Simulation summary

Compound, Space group, Case, Method, Remark, Result, experiment
Lu3AlC, #221, on the lattice of Sc3AlC, PBEsol, -, mean density of states in a window of roughly ±0.2 eV centred on EF 0.251 states/eV per atom, -
chalcopyrite CuInTe2, -, -2% uniaxial strain along [100], HSE06, -, calculated band-gap energy 0.98 eV, "unstrained CuInTe2 (chalcopyrite, I-42d): band gap = 0.95 eV (298 K)"
Ca2CuO3, Immm, +1% uniaxial strain along [001], TPSS, -, mean density of states in a window of roughly ±0.2 eV centred on EF 0.122 states/eV per atom, -
Y2Fe4Si3Ge, Amm2, -, PBEsol, -, mean density of states in a window of roughly ±0.2 eV centred on EF 0.946 states/eV per atom, -
Co2MnNiB2, Fmm2, -, HSE06, -, volume 9.2 Å3/atom, -
Fe2B, #12, -, r2SCAN, without LO-TO splitting, top zone-centre optical mode 732 cm^-1, -
FePd7, Fm-3m, -, r2SCAN, without LO-TO splitting, top zone-centre optical mode 237 cm^-1, -
SrIrAl4Si2, #123, -, HSE06, -, elastic modulus C33 177.4 GPa; elastic modulus C44 65.14 GPa; ν_VRH 0.253; vL (polycrystal) 5.979 km/s; vt (polycrystal) 3.441 km/s; θD from elastic constants 430.8 K, -
KRbAuBr3F, #6, -, SevenNet-l3i5 (machine-learned potential), -, E_f -1.39 eV/atom, -
TaNbMo2, P4/mmm, -, r2SCAN, -, "mean density of states in a window of roughly ±0.2 eV centred on EF 0.625 states/eV per atom; average Fermi velocity 6.949 10⁵ m/s; isotropically averaged Drude plasma energy 7.955 eV; ħω_p,ab 7.986 eV; bare c-axis plasma frequency ωp,c 7.893 eV; ρ0λ averaged over transport directions 6.864 10⁻¹⁶ Ω m²", -
Y2CuSn, P4/mmm, on the lattice of Y2AgSn, r2SCAN, -, lowest zone-center optical phonon frequency (negative if imaginary) 13.14 cm^-1, -
In2Ga5N7, I-4m2, -, PBEsol, doubtful, ε∞ (isotropic average) 7.180; average κL at room temperature 73.16 W/m·K; lattice thermal conductivity κ⊥ (normal to c) at room temperature 90.77 W/m·K; Tr(κL)/3 at room temperature with zero isotopic mass variance 82.25 W/m·K; direction-averaged n(0) 2.680, -
GdScO3, #62, +2% uniaxial strain along [100], SevenNet-l3i5 (machine-learned potential), -, volume 12.9 Å3/atom, unstrained GdScO3 (Pnma): volume = 12.47 Å³/atom (diffraction)
ordered Hg0.4Zn0.6S0.8Se0.2, #160, -, r²SCAN0, -, calculated smallest direct gap 2.147 eV, -
Zn2CdTe3, Cmc21, -, LDA, -, volume 29.5 Å3/atom, -
Pt7Ni, #225, -, r2SCAN, -, spin polarisation in the vicinity of the Fermi level -32.78 %; largest local spin magnetic moment μ_spin 1.139 μ_B, -
wurtzite AlAs, -, "+2.4% uniaxial strain along [0001], other dimensions held", AM05, -, energy relative to the unstrained structure 5.725 meV atom⁻¹; uniaxial normal stress (compression negative) 3.315 GPa, -
RbNaMgO2, #15, +3% biaxial strain in the (001) plane, PBEsol, -, energy relative to the unstrained structure 7.946 meV atom⁻¹; mean in-plane stress σ∥ (positive = tensile) 2.550 GPa, -
Y4Te3SeF4, #8, -, r2SCAN, doubtful, low-frequency dielectric constant 20.3, -
ordered In0.125Ga0.375Al0.5As, #160, -, HSE06, -, calculated smallest direct gap 1.359 eV; directionally averaged hole effective mass (harmonic mean) 0.288 m_0, -
ordered Cd0.5Zn0.5Se0.75Te0.25, #6, -, Stillinger-Weber (force field), -, bulk modulus B 60 GPa, -
ordered In0.25Ga0.625Al0.125As, #156, -, PBEsol, -, volume 24.0 Å3/atom, -
RhAg4, #87, -, HISS, -, volume 16.7 Å3/atom, -
Mg6Se5S, #189, -, PBEsol, -, vL (polycrystal) 5.359 km/s; vt (polycrystal) 3.024 km/s; θD from elastic constants 369.9 K, -
Ga2AlPAs2, #8, -, r2SCAN, doubtful, average electron effective mass 0.23 m_0, -
Cs2KRhF6, #225, -, BLYP, doubtful: it includes the strain energy of another functional's geometry, E_f -2.49 eV/atom, -
CsYTlInI6, #146, -, r²SCAN+SOC, -, E_f -1.37 eV/atom, -
Cd2InPN4, #31, -, r²SCAN+rVV10, doubtful: it includes the strain energy of another functional's geometry, E_f -0.29 eV/atom, -
VRuIr6, P4/mmm, -, SCAN, -, E_f -0.32 eV/atom, -
MoAs2, #12, -, r2SCAN, -, θD from elastic constants 442.2 K, -
AuSbS, #31, -, TASK, -, mean density of states in a window of roughly ±0.2 eV centred on EF 0.167 states/eV per atom, -
ordered In0.75Al0.25As0.75Sb0.25, #25, -, PET-MAD-S 1.6 (machine-learned potential), -, E_f -0.37 eV/atom, -